Computed values

Compound	Symmetry	Case	Theory	Calculated energy band gap [eV]	experimental value
ordered SnS1.25Se0.75	Pm	2D sheet, 1-layer	PBE+D3(BJ)	0.9	bulk SnS1.25Se0.75 (alloy, P-3m1): optical gap = 1.71 eV (300 K, piezoreflectance)
Ta2O5	Cmmm	(010) surface plane, 19.4 Å thick film	DFT (PBE)	1.1	bulk Ta2O5 (phase not stated): band gap = 3.85 eV (crystalline)
h-MgO	P63/mmc	-	LAK	4.3	MgO (rock-salt, Fm-3m): band gap = 7.8 eV (approximate)
Si2N2O	Cmc21	-	PBE+D3(BJ)	5.2	-
LuNi2Ge2	I4/mmm	(100) surface plane, 8.1 Å thick film	DFT (PBE)	0.0	-
AuCuSb2	P-3m1	(10-10) surface plane, 11.1 Å thick film	DFT (PBEsol)	0.0	-
Si7C	P-43m	-	GFN1-xTB (tight binding)	0.0	-
spinel Ge3N4	-	-	HSE06@PBE	3.3	-
ordered Mg0.6Cd0.4O	Immm	(010) surface plane, 8.9 Å thick film	HSE06@PBE	3.1	-
Ga2AlP3	I-4m2	(100) surface, 5.8 Å film	HSE06@PBE	1.1	-
HfZrSeO5	-	2D sheet	HSEsol	1.6	-
ordered AlP0.5As0.5	R3m	(11-20) surface plane, 6.0 Å thick film	HSEsol	1.0	-
CuPt-ordered Ga0.5Al0.5As	-	(11-20) surface plane, 6.0 Å thick film	HSE06@PBE	0.8	-
LaAg2	Fd-3m	-	TPSS	0.0	-
B2PN	-	2D sheet	HSE06 hybrid DFT	2.8	-
IrPt	R-3m	(10-10) surface plane, 6.3 Å thick film	DFT-LDA	0.0	-
Ca2VN3	C2/c	(001) surface plane, 11.5 Å thick film	PBE0	3.4	-
ordered In0.5Ga0.5Se	P6_3mc	2D sheet, 2 layers thick	DFT-LDA	1.1	-
ZnCdAl4O8	F-43m	-	HSE06 hybrid DFT	5.0	-
TiGeSi	C2/c	(001) surface plane, 8.7 Å thick film	r2SCAN meta-GGA	0.0	-
Li2TaNbN4	C2/m	(010) surface plane, 4.6 Å thick film	WC	0.0	-
HfZrSe4	P21/m	-	HSE06@PBE	1.5	-
Ga2AsCl	Pmn2_1	(100) surface plane, 6.0 Å thick film	DFT-LDA	0.7	-
α-SnSe	-	-	HSE06@PBE	1.0	band gap = 0.9 eV (orthorhombic GeS type)